First-principles data

Task: estimate the r²SCAN result for PdPt15Si24 (space group P3m1).
Answer: atomic volume 15.9 Å3/atom

Q: What does HSE06+D3 give for GaTe (gallium telluride) (space group R3m)?
A: The atomic volume is 28.7 Å3/atom.
Experimentally, GaTe (C2/m) has a volume of 29.94 Å³/atom (diffraction).

Task: estimate the r²SCAN result for a (012) slab of Gd3Zn11 (space group Immm).
Answer: work function 3.80 eV

Task: estimate the r²SCAN result for Zr4NbNi4P4 (space group I4/m).
Answer: meta-GGA (r2SCAN) adsorption energy for *C 1.34 eV

Q: What does r²SCAN give for a (01-15) slab of MnCo2Al4 (space group R-3m)?
A: The surface energy per unit area is 2.01 J m-2.

Task: estimate the RPA, on RPBE's structures result for a (0001) slab of Pd2Sn3 (space group P63/mmc).
Answer: RPA adsorption energy of H 0.37 eV

Task: estimate the r²SCAN result for MgRh2Sb (space group Fm-3m).
Answer: max. atomic moment 0.39 Bohr magnetons, magnetic polarization J 0.15 T, absolute DOS spin polarization at EF 2 % and ferromagnetic stabilization energy relative to the lowest competing magnetic order 12 meV per magnetic atom

Q: What does r²SCAN give for Y3NiAl3Ge2 (space group P-62m)?
A: The elongation of the equilibrium morphology is 1.27, the Wulff shape flatness is 1, the surface area fraction of the dominant form on the equilibrium crystal shape is 49 %, the weighted surface energy γ̄ (Wulff shape) is 1.24 J m-2, the 5 nm particle formation energy is -0.619 eV per atom and the sphericity of the Wulff shape is 0.95.